First-principles data

| compound | symmetry | observed | functional | remark | volume [Å³/atom] |
|---|---|---|---|---|---|
| V₄ZnC₂S | P-6m2, no. 187 | - | DFT (r2SCAN) | - | 11.5 |
| AuBiTe | P213 | - | DFT (r2SCAN) | - | 28.2 |
| RuCoNi₂ | R-3m, no. 166 | - | SevenNet-l3i5 (machine-learned potential) | - | 11.7 |
| Ba2SrCaSe3S | Pm | - | PET-MAD-S 1.6 (machine-learned potential) | - | 31.5 |
| BeAg₂SiTe₄ | Fmm2, no. 42 | - | DFT-PBEsol | - | 27.4 |
| Sn5GeSe12 | C2 | - | PET-OMat-S+D3(BJ) (machine-learned potential) | - | 33.1 |
| LaAuInGa₂ | Imm2, no. 44 | - | DFT-PBEsol | - | 21.6 |
| ScNbFeSiGe | Cm, no. 8 | - | DFT (r2SCAN) | - | 15.6 |
| V₅Mo | C2/m, no. 12 | - | DFT-PBEsol | - | 13.3 |
| Ag₄CuAuN₂Te₈ | P-4, no. 81 | - | DFT-PBEsol | - | 25.3 |
| ordered TaTe₂.₅Se₁.₅ | Pm, no. 6 | - | MACE-MPA-0 (machine-learned potential) | - | 27.3 |
| NiB₄ | R-3m, no. 166 | - | DFT (r2SCAN) | - | 7.3 |
| ordered LaBiO₂I₁.₅Br₀.₅ | I4mm, no. 107 | - | PBEsol+D3(BJ) | doubtful: it relaxed to a cell whose proportions differ from the given one's by over 8% | 22.5 |
| SrRuP | P4/nmm, no. 129 | - | DFT (r2SCAN) | - | 24.5 |
| Mn3IrRhSe8 | Cm | - | DFT (r2SCAN) | not the ground state | 21.9 |
| bismuth oxyselenide | I4/mmm, no. 139 | volume = 18.49 Å³/atom (diffraction) | r²SCAN+rVV10 | - | 18.3 |
| CsNa₂TaS₄ | I-42m, no. 121 | - | hybrid DFT (HSE06) | - | 30.0 |
| Sc6As2S | C2/m | - | SevenNet-l3i5 (machine-learned potential) | - | 20.5 |
| ScZrRuCo | P4mm | - | DFT-PBEsol | - | 15.8 |
| MnSn₄Te₄Se | I4, no. 79 | - | MACE-MPA-0 (machine-learned potential) | - | 30.4 |
| MgPt₅Pd₂ | I4/mmm, no. 139 | - | DFT-PBEsol | - | 14.8 |
| Y₂Pd₆In | P-3m1, no. 164 | - | DFT (r2SCAN) | - | 18.8 |
| CaMg₅InGa | C2/c, no. 15 | - | HISS | - | 23.9 |
| Cd₂SPo | I-42d, no. 122 | - | hybrid DFT (HSE06) | - | 31.3 |
| NbNiCuAl | I-4m2, no. 119 | - | DFT-PBEsol | - | 13.4 |
| SrRuSi₃ | I4mm, no. 107 | - | DFT-PBEsol | - | 17.8 |
| RbICl | Cmcm, no. 63 | - | DFT-PBEsol | - | 42.5 |
| KLaZr₂O₆ | I-42m, no. 121 | - | MACE-MPA-0 (machine-learned potential) | - | 14.3 |
| Ga2TeS | P-3m1 | - | rev-vdW-DF2 | - | 26.1 |
| NaErO₂ | R-3m, no. 166 | volume = 13.72 Å³/atom (diffraction) | DFT-PBEsol | - | 13.4 |
| Ce₂Pt₅RhB₂ | I4/mmm, no. 139 | - | SevenNet-0 (machine-learned potential) | - | 16.7 |
| Ba3Mg2 | P4/mmm | - | MACE-MPA-0 (machine-learned potential) | - | 45.0 |